Computed values

compound & space group & theory & volume [Å³ per atom] & measured \\
\hline
FeNi3Ga2 & P-3m1 & DFT (r2SCAN) & 11.7 & - \\
N$_{2}$NaV & I-42d & DFT (r2SCAN) & 13.4 & - \\
Mn$_{2}$O$_{4}$Zn & I4$_{1}$/a & r²SCAN+U & 10.7 & Mn2O4Zn (I41/amd): volume = 10.80 Å³/atom (diffraction) \\
F$_{6}$GaPbTl & P312 & DFT (r2SCAN) & 18.8 & - \\